Simulation summary

Crystal & Space group & Case & observed & Functional & Remark & Result \\
\hline
diamond cubic Si & Fd-3m & - & shear modulus = 66.5 GPa, Young's modulus = 160 GPa (roughly), C11 = 166 GPa (cubic, single crystal, 298 K), C12 = 63.9 GPa (diamond cubic, single crystal, 300 K, picosecond acoustics phonon imaging), C44 = 79.51 GPa (single crystal, 298 K, pure, ultrasonic) & LDA & - & shear modulus (Hill average) 65.84 GPa; Young's modulus (Hill average) 161.0 GPa; elastic constant C11 163.9 GPa; elastic constant C12 63.08 GPa; elastic constant C44 78.70 GPa \\
MoWS4 & P-6m2 & - & - & GFN1-xTB (tight binding) & doubtful: it relaxed to a cell whose proportions differ from the given one's by over 8% & volume 17.3 Å³/atom \\
In2CO3 & P63/mcm & - & - & r2SCAN & - & volume 15.8 Å³/atom \\
In2O3 & C2/m & - & In2O3 (bixbyite, Ia-3): density = 7.12 g/cm³ (theoretical density from X-ray cell) & PBE & - & density 6.693 g/cm³; mean distance to the nearest neighbour 2.111 Å; lattice constant a 12.32 Å; lattice constant b 3.364 Å; lattice constant c 6.923 Å; β of the conventional cell 106.2 ° \\
Sn$_4$AgAuNi$_4$ & Pm, monoclinic & - & - & LDA & - & energy of formation -0.24 eV/atom \\
SnSSe & P2/m, monoclinic & - & - & PBE+D3(BJ) & - & theoretical smallest direct gap 0.925 eV \\
ordered Sr$_{0.75}$Ca$_{0.25}$Se & Cmmm, orthorhombic & - & - & PBE & - & energy of formation -2.04 eV/atom \\
L12 AuPd$_3$ & - & +2% isotropic strain within the (110) plane & - & r2SCAN & doubtful & mean Fermi velocity 2.685 10⁵ m/s \\
KNaNiF4 & I4mm & -1% uniaxial strain along [110] & - & PBEsol & - & mean transverse strain 0.343 % \\
B2 AlPd & - & -1% isotropic strain within the (110) plane & - & PBE & - & density of states within about 0.2 eV of the Fermi level 0.319 states/eV per atom; mean Fermi velocity 10.39 10⁵ m/s; energy relative to the unstrained cell 2.356 meV/atom; mean in-plane stress, positive in tension -2.687 GPa \\
ordered Sc$_{0.5}$In$_{0.25}$Ga$_{0.25}$N & P2$_1$/m, monoclinic & -2.4% (001) biaxial strain, out-of-plane dimension fixed & - & PBEsol & - & mean distance to the nearest neighbour 2.158 Å; shortest distance from In to its first shell of neighbours 2.243 Å; longest distance from In to its first shell of neighbours 2.282 Å \\
InSc$_2$N$_3$ & Immm, orthorhombic & - & - & WC & - & theoretical band gap 1.09 eV \\
PdPtNi2 & Cmmm & - & - & revPBE & - & density of states within about 0.2 eV of the Fermi level 1.521 states/eV per atom; mean Fermi velocity 2.666 10⁵ m/s; spin polarisation near the Fermi level -65.73 %; largest spin moment on one atom 0.779 μB \\
Ga$_2$AsN$_3$ & R3, rhombohedral & - & - & PET-MAD-S 1.6 (machine-learned potential) & - & lowest optical phonon at the zone centre (negative if imaginary) -315.6 cm⁻¹ \\
GaP & P63mc & on the lattice of GaAs & unstrained GaP (F-43m): shear modulus = 56.5 GPa, Young's modulus = 139 GPa (polycrystal, 298 K) & PET-MAD-S 1.6+D3(BJ) (machine-learned potential) & - & shear modulus (Hill average) 45.65 GPa; Young's modulus (Hill average) 104.6 GPa; elastic constant C11 115.6 GPa; elastic constant C12 22.99 GPa; elastic constant C13 9.14 GPa; elastic constant C33 129.2 GPa \\
Al$_2$In$_2$NAs$_3$ & Pm, monoclinic & - & - & LDA & - & density 5.254 g/cm³; mean distance to the nearest neighbour 2.249 Å; lattice constant a 5.413 Å; lattice constant b 3.801 Å; lattice constant c 8.023 Å; β of the conventional cell 90.72 ° \\